Simulation summary

NaB3O5 (space group P2_1/c); PBE+D3; ΔEf: -2.40 eV atom⁻¹ [expt.: formation enthalpy -2299.1 kJ/mol, or -2.6476 eV/atom (monoclinic, 298 K)]
monoclinic GaTe (space group C2/m); GGA-PBE; electronic dielectric constant: 8.07 [expt.: electronic permittivity 6.2]
Ba2GdNbO6 (space group I4/m); r2SCAN+D4; ΔEf: -3.40 eV atom⁻¹
Fe2Se3O9 (space group P6_3/m); HSEsol (remark: in its own antiferromagnetic order); net magnetic moment μ: 0.00 Bohr magnetons per atom
CsH2PO4 (space group P2_1/m); GGA-PBEsol; bulk modulus K: 24 GPa
Al2Fe3Si4 (space group Cmcm), r²SCAN-relaxed geometry; RPA; ΔEf: -0.32 eV atom⁻¹
B1 LiCl; r2SCAN0; G (polycrystalline average): 24.6 GPa; polycrystalline Young's modulus E: 60.1 GPa; Poisson's ratio of a randomly oriented polycrystal: 0.220; elastic stiffness c11: 62.5 GPa; elastic stiffness c12: 22.4 GPa; elastic stiffness c13: 22.4 GPa [expt.: shear modulus 19.26 GPa (rock salt, 295 K, Hill average of measured single-crystal constants, ultrasonic pulse), Young's modulus 47.97 GPa (NaCl structure, polycrystal, 298 K, Voigt-Reuss-Hill average of single-crystal constants, from single-crystal elastic constants), Poisson's ratio 0.248 (NaCl structure, polycrystal, 298 K, Voigt-Reuss-Hill average of single-crystal constants, from single-crystal elastic constants), C11 49.4 GPa (300 K), C12 23.1 GPa (single crystal, 295 K)]
Pb2O3 (space group P21/c), on the r2SCAN structure; G₀W₀@r2SCAN; computed minimum direct band gap: 2.31 eV
Nb2Rb3AsSe11 (space group Cc); r2SCAN meta-GGA; cohesion energy: 3.57 eV atom⁻¹
alpha-P4S3; r2SCAN+D4; ΔEf: -0.15 eV atom⁻¹ [expt.: formation enthalpy -154.81 kJ/mol]
PdMn (space group Pm-3m); vdW-DF2; ΔEf: -0.27 eV atom⁻¹
In2Li2SiSe6 (space group Cc); HSE06+D3; a: 12.471 Å; unit cell dimension b: 7.179 Å; lattice parameter c: 12.441 Å; lattice angle β: 110.32 ° [expt.: a = 12.621, b = 7.379, c = 12.58 Å (single crystal, 296 K, single-crystal diffraction, on the paper's own axes)]